Ag$_2$MgGeSe$_4$ (I$\bar{4}$, No. 82), neutral Se vacancy, Se-rich growth conditions by r²SCAN+rVV10 => E$_f$ 2.09 eV
Cu$_6$TiO$_8$ (I422, No. 97) by r2SCAN => total magnetic moment per atom 0.00 μB per atom
BaCN2 (R-3c) by r2SCAN => density 3.68 g/cm³, decomposition energy ΔE$_d$ (compound minus competing phases) 53 meV/atom, crystal binding energy relative to isolated atoms 5.70 eV per atom [experiment: BaCN2 (orthorhombic, Pn21a or Pnma): density 3.11 g/cm³ (single crystal, X-ray density, X-ray diffraction)]
Bi$_{16}$AuSc$_{15}$S$_{48}$ (R3, No. 146) by r2SCAN => K$_0$ 63 GPa
sodium trititanate (Na$_2$Ti$_3$O$_7$) (P2$_1$/m, No. 11) by HSE06 => total magnetic moment per atom 0.00 μB per atom
HoCuAl (P$\bar{6}$2m, No. 189) by r2SCAN (remark: 4f levels left out) => calculated band-gap energy 0.00 eV
V$_6$GeSi (Pm$\bar{3}$, No. 200), non-spin-polarized by r2SCAN => K$_0$ 203 GPa
OsW7S16 (Cm) by HSE06+D3 => density 8.20 g/cm³, decomposition energy ΔE$_d$ (compound minus competing phases) 104 meV/atom
Y15RuO16(O2)8 (Cm) by r2SCAN => shear modulus μ 54 GPa, E-modulus 146 GPa
HfZr (11$\bar{2}$2) surface (P$\bar{6}$m2, No. 187) by r2SCAN => surface energy 2.03 J/m2
Sr$_3$Si$_2$As$_4$ (C2/c, No. 15) by HSE06 => volume per atom 27.1 Å³ per atom [experiment: volume 26.78 Å³/atom (diffraction)]
Ti$_5$Cu$_3$ (P4/mmm, No. 123) by r2SCAN (remark: the magnetic order is undecided) => total magnetic moment per atom 0.00 μB per atom